Computed values

formula	symmetry	method	net spin moment [μB per atom]	measured
Ti2MnCo3	P63/mmc	r²SCAN	0.7	-
Co2InTi2	P4/mbm, #127	r²SCAN	0.0	-
AgBaCaSr2	P4/mmm, #123	r²SCAN	0.0	-
CuMnS4Sb	Imma, #74	r²SCAN	0.6	-
N4NpUZr2	P2/m, #10	r²SCAN	0.7	-
CaGa8Mn4	I4/mmm, #139	r²SCAN	0.0	-
Rb2Co3AcF12	R-3	r2SCAN+U	0.6	-
Ca2CuF6	Cmce, #64	r²SCAN	0.1	-
Mn2Si	P-62m, #189	r²SCAN	2.0	-
Ba3LaO9Pu2	P3m1, #156	r2SCAN+U	0.0	-
Cs2NpBr5Cl	I4mm	r2SCAN+rVV10	0.0	-
Br6K2V	C2/m, #12	r2SCAN+U+rVV10	0.1	-
Rb2CuCl4	Cmce	r2SCAN+rVV10	0.1	-
Ce3Pd5Si	Imma, #74	r²SCAN	0.3	-
B2CrFe6	Immm, #71	r²SCAN	1.2	-
Ge7Mn4	P-4c2, #116	r²SCAN	0.0	-
RhSi64	P-43m, #215	r²SCAN	0.0	-
Ba4Mn3O12Pu	C2/m, #12	r2SCAN+U	0.0	-
Cr3FeTa2	R-3m, #166	r²SCAN	0.6	-
Na3O8TiV3	C2/m, #12	r2SCAN+U	0.1	-
Co2GeZn	P4/mmm, #123	r²SCAN	0.0	-
Al5Co6Ga	Cmmm, #65	r²SCAN	0.0	-
Cr4Ru	I4/m, #87	r²SCAN	0.0	-
Fe2NiSi	I4/mmm, #139	r²SCAN	1.3	Fe2NiSi (inverse Heusler, Hg2CuTi type, F-43m): saturation moment per atom = 1.025 μB (SQUID magnetometry)